First-principles data

| Formula | Space group | Case | experiment | Method | Result |
|---|---|---|---|---|---|
| copper aluminum sulfide (Cu2AlS3) | #9 | - | - | r2SCAN+rVV10 | ΔHf -0.7 eV per atom |
| Ge2As2Te5 | P-3m1 | - | - | rev-vdW-DF2 | ΔHf 0.0 eV per atom |
| Th-Cu-Zn compound ThCu2Zn9 | #141 | - | - | r2SCAN meta-GGA | average vacancy-set energy 1.23 eV |
| Li-Ir compound LiIr3 | #44 | (010) slab | - | RPA, on RPBE's structures | ΔE_ads of CO at the RPA level -2.24 eV |
| brezinaite (Cr3S4) | - | - | formation enthalpy -599.2 kJ/mol (brezinaite, 298.15 K) | r2SCAN meta-GGA | ΔHf -1.0 eV per atom |
| ordered Mg0.8Hg0.2 | #87 | - | - | r2SCAN meta-GGA | density 4.63 g/cm^3; crystal binding energy relative to isolated atoms 1.55 eV per atom; density of states at the Fermi level 0.35 per eV per atom |
| Y-Rh-Zn compound YRhZn2 | #63 | (170) slab | - | r2SCAN meta-GGA | workfunction 3.5 eV |
| Co4ZnSi3 | R3 | - | - | r2SCAN meta-GGA | average vacancy-set energy 1.46 eV |
| W-Mo compound W2Mo | #69 | (010) slab | - | r2SCAN meta-GGA | workfunction 4.8 eV |
| CdAlAsSe | R3m | - | - | r2SCAN+rVV10 | ECS flatness 1; mean specific surface energy of the Wulff polyhedron 0.68 J/m2 |
| cesium gallium telluride (CsGaTe2) | #15 | - | - | HSE06 hybrid DFT | computed smallest valence-to-conduction band separation at the same k-point 2.38 eV |
| nickel palladium silicide (NiPd3Si4) | #11 | - | - | r2SCAN meta-GGA | shear modulus 70 GPa; Young modulus 185 GPa |
| yttrium nickel boride (Y3Ni19B10) | #12 | - | - | r2SCAN meta-GGA | net spin moment 0.0 μB per atom |
| ordered Ba0.25Sr0.75TiO3 | #107 | Ag interstitial defect | - | r2SCAN, against HSE06's band edges | depth of the defect's deepest level from the nearer band edge 1.47 eV |
| aluminum iridium oxide (AlIr2O6) | #150 | (10-10) slab | - | r2SCAN meta-GGA | r2SCAN molecular adsorption energy of H2 -0.57 eV |
| calcium selenite | #14 | - | - | r2SCAN+rVV10 | net spin moment 0.0 μB per atom |
| Zr-W-Mo compound ZrW24Mo7 | #225 | - | - | r2SCAN meta-GGA | density 16.80 g/cm^3; energy above the lowest-energy combination of other phases 17 meV per atom; crystal binding energy relative to isolated atoms 7.38 eV per atom; density of states at the Fermi level 0.31 per eV per atom |
| Zr3N | R-3c | compare: mixture | - | RPBE | GGA-RPBE atomic volume 18.59 A^3/atom; RPBE enthalpy of formation ΔHf at 0 K -0.833 eV per atom |
| K2MgF4 | I4/mmm | - | - | HSE06 hybrid DFT | computed smallest valence-to-conduction band separation at the same k-point 8.99 eV |
| thorium ruthenium silicide (ThRu2Si2) | #139 | (001) slab | - | r2SCAN meta-GGA | γ_surf 1.6 J/m2 |
| Zr36Ga12CO12 | #25 | no spin | - | r2SCAN meta-GGA | volume 17 A^3/atom |
| calcium lutetium oxide (CaLu2O4) | #62 | - | - | r2SCAN meta-GGA | computed electronic band gap 4.0 eV |
| ordered Mg0.8Cd0.2Te | #156 | P-on-Te substitution | - | the study of a defect (r2SCAN+rVV10, against HSE06's band edges, with one trapped carrier's self-interaction removed) | formation energy of the defect with the Fermi level at mid-gap, under growth conditions that favour it 0.60 eV |
| CuIn5S8 | F-43m | - | CuIn5S8 (alloy, Fd-3m): band gap 1.28 eV (300 K, photoresponse edge of a surface barrier) | r2SCAN+rVV10 | computed electronic band gap 0.5 eV |